DFT results

* WTi5Al2 [No. 115]: PET-OMat-S (machine-learned potential) enthalpy of formation -0.21 eV per atom
* TiSnS2Se2 [No. 8], -1.6% uniaxial deformation along [010]: HISS calculated band gap 0.00 eV
* Ru2CoPt4Cu [No. 123], -0.5% biaxial strain parallel to (001): PBEsol magnetic moment per atom 0.47 μ_B/atom
* GaAl4BP6 [No. 156]: HSE06 atomic volume 19.0 Å^3/atom
* Sr2CuZn2Sb3 [No. 194], pressure: 1 GPa: HSE12 calculated smallest direct gap 0.348 eV
* BiFeO3 [No. 99], +1.5% uniaxial deformation along [100]: rev-vdW-DF2 atomic volume 13.2 Å^3/atom [measured: unstrained BiFeO3 (R3c): volume 12.48 Å³/atom (diffraction)]
* MgRuGa [No. 38]: HSE06 lowest optical phonon frequency at Γ (imaginary shown as negative) 87.35 cm^-1
* Bi4Te4SeS [P2/m], -0.75% uniaxial strain along [010]: PBEsol0 calculated smallest direct gap 1.393 eV